1. orthorhombic AsTaTe in Immm, no. 71: DFT-r2SCAN shear modulus G 59 GPa, elastic modulus 150 GPa
2. rhombohedral Ba6Si in R-3, no. 148: DFT-r2SCAN (remark: the magnetic order is undecided) total magnetic moment per atom 0.25 μ_B/atom
3. orthorhombic Co2MgY in Pmma, no. 51, double counting: fixed, bands: pbesol, kelvin: 600: PBEsol+DMFT at 600 K with a fixed double counting, paramagnetic DMFT spectral gap in the paramagnetic state 0.0 eV, DMFT quasiparticle mass enhancement m*/m_b 1.94, electronic specific heat coefficient γ per formula unit from dynamical mean-field theory 46.3 mJ/(mol K²), largest screened local moment along one axis from paramagnetic DMFT 0.67 Bohr magnetons, maximum root-mean-square z component of the instantaneous local moment in DMFT 1.53 Bohr magnetons
4. Th5Fe4OsC5H5 in P42/m: DFT-r2SCAN V/N 13.3 Å^3/atom
5. tetragonal MgO2V in P4/mmm, no. 123: r2SCAN+U theoretical density 4.56 g/cm³, energy above the convex hull of competing phases 19 meV/atom
6. tetragonal CoNdSb2 in P4/nmm, no. 129: DFT-r2SCAN theoretical density 7.83 g/cm³, energy above the convex hull of competing phases 87 meV/atom, DOS(E_F) 0.39 per eV per atom
7. orthorhombic B5C2 in Pnma, no. 62: DFT-r2SCAN theoretical density 2.56 g/cm³, energy above the convex hull of competing phases 78 meV/atom, atomisation energy per atom 6.63 eV/atom
8. CuNb2Te4 in Pm: DFT-r2SCAN shear modulus G 32 GPa, elastic modulus 82 GPa
9. orthorhombic GaMoNiO4 in Imma, no. 74: r2SCAN+U V/N 10.9 Å^3/atom
10. cubic SnSr3 in Pm-3m, no. 221: DFT-r2SCAN heat of formation -0.45 eV/atom
11. triclinic CoCuF6Rb in P1, no. 1: r2SCAN+U max. atomic moment 3.06 Bohr magnetons, spontaneous magnetization 0.00 T, energy of the lowest non-ferromagnetic order relative to the ferromagnetic state -32 meV per magnetic atom
12. Sn3Si3Bi in P-3: DFT-r2SCAN V/N 29.2 Å^3/atom
13. C11b MoSi2: DFT-PBEsol B_0 221 GPa; vs observed: bulk modulus = 191.8 GPa (tetragonal, about 95% dense, 5.991 g/cc)
14. SiNF in Pca21: DFT-HSE06 calculated minimum direct band gap 7.34 eV
15. monoclinic As4Ba3Ni3 in C2, no. 5: DFT-r2SCAN total magnetic moment per atom 0.00 μ_B/atom
16. triclinic AlN5Ti3 in P-1, no. 2: DFT-r2SCAN total magnetic moment per atom 0.00 μ_B/atom
17. monoclinic Bi2NiO5 in P21/c, no. 14: r2SCAN+U+rVV10 V/N 13.9 Å^3/atom
18. hexagonal MgSe3V2 in P63/mcm, no. 193: r2SCAN+rVV10 max. atomic moment 2.42 Bohr magnetons, spontaneous magnetization 0.00 T, energy of the lowest non-ferromagnetic order relative to the ferromagnetic state -196 meV per magnetic atom
19. hexagonal NiPTa in P-62m, no. 189: DFT-r2SCAN occupied Ni d-band center -2.88 eV
20. hexagonal N2W in P63/mmc, no. 194: DFT-r2SCAN V/N 12.0 Å^3/atom; vs observed: N2W (R-3m): volume = 13.18 Å³/atom (diffraction)
21. wurtzite BrLi: DFT-HSE06 calculated minimum direct band gap 6.21 eV; vs observed: BrLi (rock salt, Fm-3m): band gap = 7.6 eV (mostly low-temperature values)
22. tetragonal Nb2O3Ti in P4/mmm, no. 123: r2SCAN+U theoretical density 6.45 g/cm³, energy above the convex hull of competing phases 60 meV/atom, DOS(E_F) 0.20 per eV per atom
23. CuCr4VOS7 in R3m: DFT-r2SCAN V/N 17.4 Å^3/atom
24. triclinic Cu2GeMoO6 in P-1, no. 2: DFT-r2SCAN V/N 11.5 Å^3/atom
25. trigonal Au3C3La in P3m1, no. 156: DFT-r2SCAN V/N 17.6 Å^3/atom
26. SrCaFeNbO6 in Cc: DFT-r2SCAN V/N 12.2 Å^3/atom
27. hexagonal Cr3LiN4 in P63/mmc, no. 194, nonmagnetic calculation: DFT-r2SCAN shear modulus G 175 GPa, elastic modulus 426 GPa
28. monoclinic O6Ti2W in P21/m, no. 11: r2SCAN+U max. atomic moment 0.84 Bohr magnetons, spontaneous magnetization 0.00 T, energy of the lowest non-ferromagnetic order relative to the ferromagnetic state -16 meV per magnetic atom
29. hexagonal AuSb5Ti3 in P63/mcm, no. 193: r2SCAN+rVV10 (remark: the magnetic order is undecided) total magnetic moment per atom 0.08 μ_B/atom
30. monoclinic CuMgO3Y in P21/c, no. 14: DFT-r2SCAN theoretical density 4.55 g/cm³, atomisation energy per atom 5.69 eV/atom
31. triclinic Fe2S2Se in P1, no. 1: r2SCAN+rVV10 (remark: the magnetic order is undecided) max. atomic moment 3.29 Bohr magnetons, spontaneous magnetization 0.01 T, absolute DOS spin polarization at E_F 15 %, energy of the lowest non-ferromagnetic order relative to the ferromagnetic state -271 meV per magnetic atom
32. (2 1 0)-oriented cubic MoSi surface in Pm-3m, no. 221: DFT-r2SCAN E_vac − E_F 4.26 eV